| crystal | space group | case | theory | remark | result | lab value |
|---|---|---|---|---|---|---|
| HfZrTi2S8 | - | Sb substituting for Ti in a sheet, 1 in 6 | HSE06 | - | calculated widest gap near the Fermi level 0.542 eV; calculated gap between filled and empty levels 0.000 eV | - |
| monoclinic Ba$_4$PtPdBr$_2$ | #10 | neutral Ba vacancy defect (next to 3 Br, 1 Pd and 2 Pt), vs. pure elements, 32 atoms/cell | r2SCAN | - | formation energy 2.41 eV | - |
| hexagonal Bi$_3$Se$_3$O | #176 | - | r2SCAN+SOC | doubtful | density of states within about 0.4 eV of the Fermi level 0.319 states/eV per atom | - |
| Ni2CuAl3 | P4/mmm | - | SevenNet-l3i5 (machine-learned potential) | - | lowest optical phonon at the zone centre (negative if imaginary) 105.7 cm⁻¹ | - |
| rhombohedral Pd$_3$NiSb$_8$ | #148 | neutral interstitial Sb, vs. pure elements, 24 atoms/cell | PET-OMAD-S (machine-learned potential) | doubtful: the cell, or its vacuum, may be too small for this result | formation energy 2.50 eV | - |
| monoclinic ordered Cs$_{0.4}$Li$_{0.6}$I(010) surface | #12 | 4.7 Å slab | r2SCAN | - | ionization energy 6.41 eV | - |
| ZrSb | Cmcm | neutral Sb vacancy (9-fold site), 36-atom cell, Sb-rich | SOGGA | doubtful: it includes the strain energy of another functional's geometry | formation energy 3.56 eV | - |
| D019 MoIr$_3$ | - | - | MACE-MPA-0 (machine-learned potential) | - | volume 14.5 Å³ per atom | volume 14.29 Å³/atom (diffraction) |
| Fe2CuAl2Ga | I4/mmm | - | SevenNet-0 (machine-learned potential) | - | formation energy -0.26 eV per atom | - |
| tetragonal Ru$_5$Co$_3$Ge$_2$Si$_6$ | #99 | Ni incorporated on the Si sublattice (site 4 of 6), 16.7% Ni substitution | HSE06 | doubtful | net spin moment of the cell 5.305 μB | - |
| tetragonal Nb$_2$MoSi | #131 | - | PET-OMat-S (machine-learned potential) | - | bulk modulus 197 GPa | - |
| tetragonal V$_2$Ru$_3$Zn | #123 | - | optPBE-vdW | - | density of states within about 0.4 eV of the Fermi level 0.716 states/eV per atom | - |